DFT results

| Compound | Symmetry | Case | expt. | Theory | Result |
|---|---|---|---|---|---|
| SnSi11 | C222, orthorhombic | +1.6% biaxial strain in the (001) plane, other dimensions held | - | r2SCAN meta-GGA | average nearest-neighbor distance ⟨d_NN⟩ 2.517 Å; shortest Sn nearest-neighbour distance 2.760 Å; maximum first-shell bond length around tin 2.847 Å |
| CdZnSe2 | R3m | +2% biaxial strain in the (0001) plane | unstrained CdZnSe2 (alloy, F-43m): band gap = 2.1 eV (experimental value quoted from Adachi's 2009 compilation) | PBE+D3(BJ) | theoretical bandgap 0.73 eV |